When monoclinic S3Se2Te3W4 (Pm) is calculated with r2SCAN+rVV10, the average volume per atom is 23.1 Å^3/atom. When Cd2Zn8S8TeSe (Pm) (-0.75% uniaxial strain along [100]) is calculated with PET-OMat-S (machine-learned potential), the average volume per atom is 22.5 Å^3/atom. When orthorhombic I2SbSe16Ta3 (F222) is calculated with PET-OMat-S (machine-learned potential), the average volume per atom is 29.7 Å^3/atom. We ran PET-OMAD-S (machine-learned potential) on trigonal Al2InSb3 (P3m1) (under uniaxial strain of +1% in the [1-100] direction) and found that its average volume per atom is 31.0 Å^3/atom. In experiments on unstrained Cu2CoSnS4 (I-42m), the volume is 19.63 Å³/atom (diffraction). When orthorhombic copper cobalt tin sulphide (Fmm2) (+2% biaxial strain parallel to (001)) is calculated with PET-OMat-S+D3(BJ) (machine-learned potential), the average volume per atom is 19.2 Å^3/atom. We ran PET-OMAD-S (machine-learned potential) on BaYAs (I4/mmm) (-1% biaxial strain in the (110) plane) and found that its average volume per atom is 26.9 Å^3/atom. We ran r2SCAN+rVV10 on Au4In3Sn (Pmm2) and found that its average volume per atom is 21.0 Å^3/atom. We ran DFT (r2SCAN) on trigonal CMo4N3Zr8 (P-3m1) and found that its average volume per atom is 16.1 Å^3/atom. We ran rev-vdW-DF2 on PbSnAs2 (R3m) and found that its average volume per atom is 35.2 Å^3/atom. When trigonal C5Ge2Si3 (P3m1) (-3% biaxial strain parallel to (0001)) is calculated with PET-OMat-S (machine-learned potential), the average volume per atom is 10.6 Å^3/atom. When rhombohedral Ge3Si4Sn (R3m) is calculated with PET-MAD-S 1.6 (machine-learned potential), the average volume per atom is 22.8 Å^3/atom. We ran PBE+U on rhombohedral EuGe7Rh3 (R-3c) and found that its average volume per atom is 17.6 Å^3/atom. We ran MACE-MPA-0 (machine-learned potential) on GeSi7C7Sn (P3m1) and found that its average volume per atom is 12.2 Å^3/atom. Experimentally, Pt (Fm-3m) at ambient pressure has a volume of 15.09 Å³/atom (diffraction). When platinum (external pressure of 6 GPa) is calculated with PET-OMat-S (machine-learned potential), the average volume per atom is 15.3 Å^3/atom. Experiment gives CrN (Fm-3m) a volume of 8.92 Å³/atom (diffraction). When hexagonal chromium(III) nitride (P63/mmc) is calculated with DFT (PBEsol), the average volume per atom is 7.8 Å^3/atom. We ran MACE-MPA-0 (machine-learned potential) on tetragonal CoCuLa2Sb4 (P-4m2) (-1.5% biaxial strain parallel to (001)) and found that its average volume per atom is 24.6 Å^3/atom. In experiments on GeO2 (P42/mnm) at ambient pressure, the volume is 9.26 Å³/atom (diffraction). We ran DFT (PBEsol) on β-quartz germanium(IV) oxide (external pressure of 8 GPa) and found that its average volume per atom is 15.0 Å^3/atom. When rhombohedral C2N3V5 (R-3m) (external pressure of 8 GPa) is calculated with DFT (PBEsol), the average volume per atom is 8.4 Å^3/atom. We ran MACE-MPA-0 (machine-learned potential) on Cu5Zn (P-3m1) and found that its average volume per atom is 12.4 Å^3/atom. When hexagonal GaInO6Y2 (P-6m2) (under uniaxial strain of -2% in the [1-100] direction) is calculated with DFT (PBEsol), the average volume per atom is 13.1 Å^3/atom. In the lab, Ag2F (P-3m1) shows a volume of 14.56 Å³/atom (diffraction). When anti-CdI2-type disilver monofluoride is calculated with revPBE+D3(BJ), the average volume per atom is 14.6 Å^3/atom. As measured, unstrained BN (P63/mmc) has a volume of 9.04 Å³/atom (diffraction). When h-boron nitride (under uniaxial strain of +1.6% in the [1-100] direction) is calculated with GFN1-xTB (tight binding), the average volume per atom is 9.3 Å^3/atom. When CaSnO3 (Pm-3m) at ambient pressure is measured, the volume is 10.97 Å³/atom (diffraction). When cubic perovskite calcium metastannate (external pressure of 4 GPa) is calculated with DFT (PBE), the average volume per atom is 13.0 Å^3/atom. In the lab, unstrained CuLaSTe (P21/c) shows a volume of 23.46 Å³/atom (153 K, diffraction). When monoclinic CuLaSTe (P21/c) (+0.75% biaxial strain parallel to (010)) is calculated with CHGNet 0.3.0 (machine-learned potential), the average volume per atom is 24.1 Å^3/atom. When rhombohedral Al3As5Ga2 (R3m) is calculated with DFT (PBE), the average volume per atom is 23.6 Å^3/atom. We ran DFT (r2SCAN) on monoclinic BiNbO10Ta2 (Pm) and found that its average volume per atom is 14.4 Å^3/atom. We ran PBE+D3(BJ) on trigonal AlBN2 (P3m1) and found that its average volume per atom is 8.9 Å^3/atom. In the lab, AlRu (Pm-3m) shows a volume of 13.39 Å³/atom (diffraction). When B2 AlRu (Pm-3m) is calculated with DFT (PBE), the average volume per atom is 13.5 Å^3/atom. We ran rVV10 on trigonal Ge2Sc2Te5 (P-3m1) and found that its average volume per atom is 29.8 Å^3/atom. We ran EAM (force field) on tetragonal CoFe4Pt3 (I4/mmm) (+2.4% biaxial strain parallel to (001)) and found that its average volume per atom is 12.3 Å^3/atom. We ran DFT (PBEsol) on orthorhombic CdO4SnZn (Imma) (under uniaxial strain of -4.5% in the [100] direction) and found that its average volume per atom is 12.6 Å^3/atom. When LaIn2Sn (P4/mmm) is calculated with MACE-MPA-0 (machine-learned potential), the average volume per atom is 27.5 Å^3/atom.